DFT results

| Compound | Symmetry | Case | Theory | Remark | Result | observed |
|---|---|---|---|---|---|---|
| SnFr₂I₄ | - | (100) film, slab thickness of about 9 Å, indexed in the ordered cell, I atoms nearest the surface replaced with Cl | HISS | - | ionization potential (IP) 5.01 eV | - |
| (0 1 0) GaNi₂La₂ surface | C2/c | 5.5 Å thin film | HSEsol | - | WF 2.66 eV | - |
| (1 0 0) CuAgCo₂ surface | I4/mmm | 8.9 Å thin film | DFT (PBEsol) | doubtful | mean density of states in a window of roughly ±0.2 eV centred on E_F 1.137 states/eV per atom; spin polarisation of the electronic states near the Fermi level -75.54 % | - |
| Ir₂LaGe | I4₁/amd | Si dopant on a Ge site, with 25% silicon | hybrid DFT (HSE06) | - | mean density of states in a window of roughly ±0.4 eV centred on E_F 0.285 states/eV per atom | - |
| RhCs₄O₄ | I4/m | N dopant on an O site, 1 of 16 replaced | hybrid DFT (HSE06) | not the ground state | lattice parameter a 8.776 Å; lattice parameter c 5.937 Å; average nearest-neighbor distance at the doped site 1.665 Å; relative change in mean atomic volume 0.394 % | - |
| (0 0 1) Sn₄CuAu₂ surface | C2/m | 11.7 Å thin film | hybrid DFT (HSE06) | - | mean density of states in a window of roughly ±0.2 eV centred on E_F 0.331 states/eV per atom | - |
| (0 0 1) Cu₆Pt₂Mn surface | C2/m | 11.1 Å thin film | DFT (r2SCAN) | not the ground state | surface energy per unit area 1.71 J/m^2 | - |
| Ti₂ZrHf₂S₁₀ | P3m1 | Bi dopant on a Ti site (site 1 of 2), 1 of 6 replaced | r2SCAN+rVV10 | - | lattice parameter a 3.597 Å; lattice parameter c 28.99 Å; avg. dopant–NN distance (6 neighbors) 2.701 Å; relative change in mean atomic volume 1.836 % | - |
| BeCdZn2S4 | Cm | neutral S vacancy (site 6 of 8), 32-atom cell | DD-r2SCANH | - | calculated width of the largest electronic gap close to E_F 2.712 eV; calculated HOMO-LUMO gap 2.712 eV | - |
| (0 0 1) In₄Ni₃ surface | C2/m | 14.7 Å thin film | vdW-DF3-opt2 | - | WF 4.42 eV | - |
| (0001) Sn₂AuPd₃Sb₆ surface | R3̄ | 11.3 Å thin film | r2SCAN+SOC | - | WF 4.38 eV | - |
| Fe₂VS₄ | Pm | - | DFT (r2SCAN) | - | D_calc 4.361 g/cm^3; ⟨d_NN⟩ 2.213 Å; lattice parameter a 8.801 Å; cell length b 3.219 Å; lattice parameter c 8.878 Å; interaxial angle β in the conventional cell 118.3 degrees | - |
| Sc4C3 | I-43d | - | hybrid DFT (HSE06) | - | mean atomic volume 13.3 Å^3/atom | - |
| Nb2CoNi3 | P63/mmc | (10-10) surface, 12.3 Å film | hybrid DFT (HSE06) | doubtful | WF 4.24 eV | - |
| (1 0 0) Hf₅C₄N surface | C2/m | 14.1 Å thin film | hybrid DFT (HSE06) | - | calculated energy gap 0.00 eV | - |
| TiIrCoAl | F-43m | Ni substituting for Ir, 1 in 8 | r2SCAN+rVV10 | doubtful: it includes the strain energy of another functional's geometry | energy of substitution 1.16 eV | - |
| PbTe₃ | P4/nmm | - | hybrid DFT (HSE06) | - | calculated energy gap 0.00 eV | - |
| orthorhombic nickel monosilicide | Pnma | - | hybrid DFT (HSE06) | - | mean atomic volume 11.8 Å^3/atom | volume 12.15 Å³/atom (diffraction) |
| Ir₈YSr₃ | Cm | neutral He at an interstitial site, 36-atom supercell | r2SCAN+SOC | - | mean density of states in a window of roughly ±0.4 eV centred on E_F 0.772 states/eV per atom | - |
| PdAg2 | I4/mmm | (001) surface, 17.8 Å film | WC | - | surface energy per unit area 1.28 J/m^2 | - |
| Al₅CoSc₃ | Amm2 | - | optPBE-vdW | - | mean density of states in a window of roughly ±0.4 eV centred on E_F 0.560 states/eV per atom | - |
| Pt₄SSe₆Te | Cm | neutral vacant Pt site (site 3 of 4), 24-atom supercell | TM | - | mean density of states in a window of roughly ±0.4 eV centred on E_F 0.472 states/eV per atom | - |
| AuNi₃YB | P3̄1m | Se dopant on a B site, 1 of 6 replaced | optB88-vdW | - | mean density of states in a window of roughly ±0.4 eV centred on E_F 0.508 states/eV per atom | - |
| Nb₄Ba₅LiO₁₅ | R3̄m | neutral vacant Ba site (site 1 of 3), 25-atom supercell | r2SCAN+rVV10 | - | mean density of states in a window of roughly ±0.4 eV centred on E_F 0.437 states/eV per atom | - |
| AlRuNbMg | F4̄3m | - | hybrid DFT (HSE06) | - | electron effective mass 0.33 m_0 | - |
| RuCrTa₂ | Fm3̄m | - | DFT (LDA) | - | mean density of states in a window of roughly ±0.4 eV centred on E_F 0.429 states/eV per atom | - |
| Cr₃Ti₄N₇ | I4mm | Pb dopant on a Ti site (site 2 of 4), with 25% lead | optB86b-vdW | not the ground state | mean density of states in a window of roughly ±0.4 eV centred on E_F 0.514 states/eV per atom; spin polarisation of the electronic states near the Fermi level 35.76 %; total spin moment m_s of the cell 6.916 Bohr magnetons; highest spin magnetic moment among all atomic sites 2.330 Bohr magnetons | - |
| (0 1 0) Bi₆Y₅La surface | C2/m | 13.4 Å thin film | hybrid DFT (HSE06) | - | WF 3.89 eV | - |
| barium tellurate (BaTeO₄) | P2₁/c | (0 0 1) slab, 13.5 Å thin film | DFT (r2SCAN) | - | electron affinity 2.45 eV | - |
| Pd₃Ni₃Pt₂Ge₄Si₄ | I4mm | - | vdW-DF-C09 | doubtful: it includes the strain energy of another functional's geometry | formation energy -0.40 eV/atom | - |
| Bi₃Tl₄Na₄Cs₄Sb | R3m | - | DFT (PBEsol) | - | mean atomic volume 39.0 Å^3/atom | - |
| gamma-magnesium orthogermanate | - | Cd dopant on a Ge site, 1 of 8 replaced | DFT (LDA) | - | calculated width of the largest electronic gap close to E_F 2.921 eV; calculated HOMO-LUMO gap 0.000 eV | Mg2GeO4 (spinel, Fd-3m): optical gap 5.1 eV (film, spectroscopic ellipsometry) |